DFT results

Task: estimate the GGA-PBEsol result for RbNa5As2 [Immm].
Answer: lattice parameter a 4.957 Å, unit-cell parameter b 8.933 Å, unit-cell parameter c 11.31 Å, crystal density 2.322 g/cc and mean NN distance 3.009 Å

Task: estimate the LDA result for Zr2Mn [I4/mmm].
Answer: computed VBM–CBM gap 0.00 eV

Q: What does PET-MAD-S 1.6 (machine-learned potential) give for Tl4Ga4Se7Te [P3m1] (remark: doubtful: it includes the strain energy of another functional's geometry)?
A: The formation energy from the elements is -0.41 eV/atom.

Task: estimate the PBEsol+D3 result for Hg5ZnSe5Te [Pmm2].
Answer: mean atomic volume 28.6 Å³/atom

Task: estimate the GGA-PBEsol result for scheelite-type potassium pertechnetate.
Answer: lattice parameter a 5.654 Å, unit-cell parameter c 12.59 Å, crystal density 3.316 g/cc, mean NN distance 1.890 Å, shortest O–X distance (X in the first shell) 1.713 Å and longest O bond length in the first coordination shell 1.713 Å
As measured, it has a = 5.647, c = 12.91 Å.

Task: estimate the HSE result for Li2BeSiTe4 [P1].
Answer: computed lowest direct band-gap energy E_dir 1.384 eV and hole effective mass (harmonic mean over directions) 0.594 m0

Q: What does optPBE-vdW give for AlNbO4 [P21212]?
A: The min. optical phonon freq. at Γ (imag. as negative) is 123.8 cm-1.

Task: estimate the r²SCAN result for GaCoF6 [R-3].
Answer: spin polarization near the Fermi level -100 % and maximum local spin moment 3.247 Bohr magnetons